{"compound": "Cs2ZrF6", "space_group": "P-3m1", "method": "PBE0", "theoretical smallest direct gap [eV]": 10.06, "crystal density [g/cm^3]": 4.23, "signed distance to the hull of all other phases (positive above) [meV per atom]": -38}
{"compound": "KNiCl3", "space_group": "P63/mmc", "method": "r2SCAN+U+rVV10", "theoretical smallest direct gap [eV]": 3.31}
{"compound": "Ba2La2Cu2ZnSiO10", "space_group": "Fmm2", "method": "DFT-HSE06", "theoretical smallest direct gap [eV]": 3.41}
{"compound": "K3P7", "space_group": "R3m", "method": "HSEsol", "theoretical smallest direct gap [eV]": 2.18, "crystal density [g/cm^3]": 1.81, "signed distance to the hull of all other phases (positive above) [meV per atom]": 101}
{"compound": "LuAgSe2", "space_group": "P-3m1", "method": "DFT-HSE06", "theoretical smallest direct gap [eV]": 2.52}
{"compound": "Ca2HgF6", "space_group": "R-3m", "method": "DFT-HSE06", "theoretical smallest direct gap [eV]": 4.59}
{"compound": "KMn2Se3", "space_group": "C2/m", "method": "DFT-HSE06", "theoretical smallest direct gap [eV]": 2.40}
{"compound": "Tl2Cd3Te4", "space_group": "P-3m1", "method": "DFT-HSE06", "theoretical smallest direct gap [eV]": 1.11}
{"compound": "PbCu5O6", "space_group": "Imma", "method": "DFT-r2SCAN", "theoretical smallest direct gap [eV]": 0.91}
{"compound": "TlCrF4", "space_group": "P4/mmm", "method": "DFT-r2SCAN", "theoretical smallest direct gap [eV]": 2.73}
{"compound": "CuPt-ordered InGaAs2", "space_group": "R3m", "method": "DFT-HSE06", "theoretical smallest direct gap [eV]": 0.50, "experimental value": "Ga0.5In0.5As (alloy, F-43m): band gap 0.72 eV (polycrystal, 300 K, direct, n = 5e16 to 2.5e18 cm-3, photoconductivity)"}
{"compound": "Ni2MnO4", "space_group": "Imma", "method": "r2SCAN+U", "theoretical smallest direct gap [eV]": 1.56}
{"compound": "orthorhombic Ca2Sn", "method": "DFT-HSE06", "theoretical smallest direct gap [eV]": 0.39, "experimental value": "band gap 0.9 eV (298 K)"}
{"compound": "Cs4BiSbCl12", "space_group": "R3m", "method": "DFT-HSE06", "theoretical smallest direct gap [eV]": 1.11}
{"compound": "BaAlF5", "space_group": "P21", "method": "DFT-HSE06", "theoretical smallest direct gap [eV]": 10.01}
{"compound": "RbMnIO6", "space_group": "P312", "method": "DFT-HSE06", "theoretical smallest direct gap [eV]": 4.15}
{"compound": "CsCu2Br3", "space_group": "Cmcm", "method": "HSEsol", "theoretical smallest direct gap [eV]": 3.07, "crystal density [g/cm^3]": 4.83, "signed distance to the hull of all other phases (positive above) [meV per atom]": -15, "experimental value": "optical gap 3.89 eV (powder, photoluminescence excitation peak at room temperature)"}
{"compound": "Nd3GaO6", "space_group": "Cmc21", "method": "DFT-HSE06", "remark": "4f levels left out", "theoretical smallest direct gap [eV]": 5.48}
{"compound": "CsTl2LuF6", "space_group": "R3", "method": "DFT-HSE06", "theoretical smallest direct gap [eV]": 5.56}
{"compound": "Li2LuYO4", "space_group": "P-1", "method": "DFT-HSE06", "theoretical smallest direct gap [eV]": 6.04, "crystal density [g/cm^3]": 6.63}
{"compound": "LiMnVO5", "space_group": "C2", "method": "r2SCAN+U", "theoretical smallest direct gap [eV]": 2.08}
{"compound": "Cs2MgTiS4", "space_group": "Fddd", "method": "DFT-PBE", "theoretical smallest direct gap [eV]": 2.23}
{"compound": "TiV(BO3)2", "space_group": "R-3", "method": "r2SCAN+U", "theoretical smallest direct gap [eV]": 0.85}
{"compound": "ZnMnO2", "space_group": "Cm", "method": "r2SCAN+U", "theoretical smallest direct gap [eV]": 0.96}